DFT results

With OFR2, we obtain for ScPd4AlGa2 (space group P4/mmm, #123) a density of states N(E) averaged over approximately EF ± 0.2 eV of 0.422 states/eV per atom.
With hybrid DFT (HSE06), we obtain for Ca2Li3 (space group P-3m1) (remark: without LO-TO splitting) a maximum zone-center phonon frequency (no LO-TO splitting) of 383 cm^-1.
Calculations on BaC2 (space group C2/m) with DFT (r2SCAN) yield a total (electronic + ionic) dielectric constant of 9.9.
With hybrid DFT (HSE06), we obtain for NaCaP (space group P4/nmm, #129) a calculated band gap of 2.10 eV.
Calculations on WRu (space group Pmma, #51) with MS-PBEl yield a formation energy of 0.07 eV per atom.
Calculations on Ga3P2Sb (space group P-4m2, #115) with PET-MAD-S 1.6+D3(BJ) (machine-learned potential) (remark: without LO-TO splitting) yield a maximum zone-center phonon frequency (no LO-TO splitting) of 373 cm^-1. Experimentally, Ga3P2Sb (alloy, F-43m) has a highest zone-centre phonon of 335 cm⁻¹ (film, Raman scattering).
With r2SCAN+rVV10, we obtain for PdAg2F6 (space group P-31m) (remark: doubtful: it includes the strain energy of another functional's geometry) a formation energy of -1.46 eV per atom.
Calculations on Y3PtAg2 (space group P4/mmm) with HISS yield a volume per atom of 23.2 Å3/atom.
Calculations on Ba3Au2Zn2As4 (space group P-3m1, #164) (uniaxial strain ∥ [1-100]: +3%) with BEEF-vdW yield a softest optical mode frequency at q = 0 (negative if unstable) of 31.63 cm^-1.
Calculations on SrBiBS4 (space group C2/m) (-2.4% biaxial strain in the (100) plane) with optB86b-vdW yield a calculated direct gap Eg,dir of 1.749 eV.
Calculations on GaNbO4 (space group F-43m, #216) (using the AlNbO4 cell parameters) with hybrid DFT (HSE06) yield a calculated direct gap Eg,dir of 6.699 eV.
Calculations on β-ZrSi (space group Cmcm) (+3% biaxial strain in the (010) plane, other dimensions held) with WC (remark: doubtful) yield a ⟨vF⟩ of 3.974 10⁵ m/s.
Calculations on AuAg2In (space group Pmmm, #47) with DFT (r2SCAN) yield a density of states N(E) averaged over approximately EF ± 0.2 eV of 0.272 states/eV per atom, a ⟨vF⟩ of 12.81 10⁵ m/s, a polarization-averaged intraband plasma energy of 8.600 eV and an orientationally averaged ρλ figure of merit of 9.225 10⁻¹⁶ Ω m².
Calculations on β-SeO2 (space group Pmc21, #26) ((001) in-plane biaxial strain of +1.6%, no out-of-plane cell relaxation) with PBE0 yield a calculated direct gap Eg,dir of 5.966 eV.
With DFT-LDA, we obtain for Sn3TeSe8 (space group R-3m, #166) (shear strain of +2.25% between the [11-20] and [0001] directions) a density of states N(E) averaged over approximately EF ± 0.4 eV of 0.203 states/eV per atom.
With WC, we obtain for Cr4Ru (space group I4/m, #87) (biaxially strained by -2% in the (001) plane) a density of states N(E) averaged over approximately EF ± 0.2 eV of 1.142 states/eV per atom.
Calculations on Ta3Se2 (space group I4/mmm, #139) with r2SCAN+rVV10 yield a formation energy of -0.58 eV per atom.
Calculations on InBi (space group P4/nmm) (+2.4% biaxial strain in the (001) plane, other dimensions held) with DFT (r2SCAN) (remark: doubtful: it relaxed to a cell whose proportions differ from the given one's by over 8%) yield a density of states N(E) averaged over approximately EF ± 0.2 eV of 0.303 states/eV per atom, a ⟨vF⟩ of 5.834 10⁵ m/s, a strain-induced change in total energy of 9.222 meV atom⁻¹ and an avg. in-plane stress (+ = tension) of 1.794 GPa.
With PET-OMAD-S (machine-learned potential), we obtain for CsLiPdF6 (space group P312, #149) a softest optical mode frequency at q = 0 (negative if unstable) of 48.76 cm^-1.
Calculations on GaAlTe2 (space group P-6m2, #187) with DD-RSH-CAM yield a calculated band gap of 1.48 eV.
With PBEsol+DMFT, we obtain for fct CoPt (uniaxial strain ∥ [001]: +2%) a max. long-lived d moment (PM state) of 1.453 μB, a largest unscreened (instantaneous) d-shell local moment of 1.868 μB and a QP mass enhancement of 3.446.
With DFT (r2SCAN), we obtain for Pt3Ni2Cu (space group P4/mmm, #123) (remark: doubtful) a shear modulus (VRH average) of 89.21 GPa, a modulus of elasticity (Hill average) of 236.4 GPa, a single-crystal elastic constant C11 of 364.9 GPa, a single-crystal elastic constant C12 of 140.8 GPa, a single-crystal elastic constant C13 of 187.9 GPa and a single-crystal elastic constant C33 of 271.3 GPa.
With DFT (PBEsol), we obtain for Mo5Pt3 (space group Cmmm) a formation energy of -0.22 eV per atom.
With DFT (PBEsol), we obtain for Cu2AuAsSe4 (space group I-42m, #121) a volume per atom of 22.2 Å3/atom.
Calculations on Hf5Te (space group C2/m, #12) with DFT (r2SCAN) yield a volume per atom of 22.2 Å3/atom.
With DD-RSH-CAM, we obtain for 4H-SnS2 (space group P63mc) (+4.5% biaxial strain in the (0001) plane) a calculated direct gap Eg,dir of 1.861 eV. In the lab, unstrained SnS2 (P-3m1) shows a smallest direct gap of 2.88 eV (optical measurement).
With DFT (r2SCAN), we obtain for Ba2AuCuP2 (space group P-6m2, #187) a formation energy of -0.95 eV per atom.
With HSE03, we obtain for Ti8Ni2AgPd (space group I4/mmm, #139) a volume per atom of 15.5 Å3/atom.
Calculations on Pt3Cd2Cu (space group P-3m1) with r2SCAN+SOC yield a formation energy of -0.15 eV per atom.
Calculations on CsAcSeTe (space group R3m, #160) ([0001] axis strained by -2.4%, remaining dimensions unchanged) with DFT (r2SCAN) yield a softest optical mode frequency at q = 0 (negative if unstable) of 52.43 cm^-1.
With DFT (PBEsol), we obtain for Mg3Zn4Se7 (space group R3m) (remark: without LO-TO splitting) a maximum zone-center phonon frequency (no LO-TO splitting) of 334 cm^-1.
Calculations on Pb2SiGe3 (space group Cm, #8) with hybrid DFT (HSE06) yield a density of states N(E) averaged over approximately EF ± 0.2 eV of 0.038 states/eV per atom, a shear modulus (VRH average) of 34.45 GPa, a modulus of elasticity (Hill average) of 84.75 GPa, a polycrystalline Poisson's ratio ν (Hill average) of 0.230, a longitudinal wave velocity of the polycrystalline aggregate of 3.858 km/s and a polycrystalline transverse sound velocity of 2.284 km/s.